Simulation summary

| crystal | symmetry | system | method | mean atomic volume [Å3/atom] | experiment |
|---|---|---|---|---|---|
| Ag1 Ga1 Mg2 S3 Se1 | Cm | - | HSE06 | 23.0 | - |
| hafnium oxide | Pca21 | uniaxially strained by -2.25% along [001] | r2SCAN | 11.0 | unstrained HfO2 (P21/c): volume 11.53 Å³/atom (diffraction) |
| Au3 Sb1 Sr4 | I4/mmm | (001) biaxial strain, ε = -1% | HSE06 | 29.3 | - |
| Ru6 Ta5 W1 | Immm | - | HSE06 | 15.5 | - |
| N5 Ta3 V1 | Cm | - | PBEsol | 10.6 | - |
| SnCl2F | I4/mmm | at 6 GPa | HSE06 | 26.5 | - |
| Br5 Cl1 Cs2 Sn1 | I4mm | - | vdW-DF-cx | 34.1 | - |
| Sc3Se2S2 | C2/m | - | r2SCAN | 22.3 | - |